r2SCAN+rVV10 run on RbAg2VSe4 (Pma2) finished: calculated minimum direct band gap = 0.74 eV
r2SCAN run on ScIn2 (Cmmm) finished: calculated VBM–CBM gap = 0.00 eV
HSE06 run on Ca6PtI10 (P-1) finished: calculated minimum direct band gap = 3.16 eV
r2SCAN+rVV10 run on K2Ag4Se3 (C2/m) finished: atomic volume = 24.4 A^3/atom [experiment: volume = 24.69 Å³/atom (diffraction)]
r2SCAN run on RuIrZn2 (P4/mmm) finished: largest atom-resolved magnetic moment = 1.47 μ_B, volume magnetization μ0M = 0.43 T, magnitude of the spin polarisation of the Fermi-level density of states = 50 %, lowest energy among non-FM spin configurations, referenced to FM = 9.2 meV per magnetic atom
r2SCAN run on Cu2ZnO3 (I-4m2) finished: largest atom-resolved magnetic moment = 0.60 μ_B
r2SCAN run on PdTl5Pb2 (I4/m) finished: theoretical density = 11.27 g/cc, cohesive energy of the solid = 2.57 eV/atom, DOS(EF) = 0.488 per eV per atom
PBE run on Cr4Mn3As3 (I4/mmm) finished: E_form = -0.04 eV/atom
r2SCAN run on chromium(II,III) oxide (Cr3O4) (Immm) finished: theoretical density = 5.09 g/cc, decomposition energy ΔEd (compound minus competing phases) = 236 meV per atom, cohesive energy of the solid = 5.20 eV/atom, DOS(EF) = 0.58 per eV per atom
r2SCAN+rVV10 run on Y3TiSb5 (P63/mcm) finished: theoretical density = 6.80 g/cc, decomposition energy ΔEd (compound minus competing phases) = 89 meV per atom, cohesive energy of the solid = 4.54 eV/atom, DOS(EF) = 0.36 per eV per atom
r2SCAN run on ScTiO3 (Pnma) finished: E_form = -3.44 eV/atom
r2SCAN+U run on Zn2Co3FeO8 (R-3m) finished: theoretical density = 5.98 g/cc, decomposition energy ΔEd (compound minus competing phases) = 19 meV per atom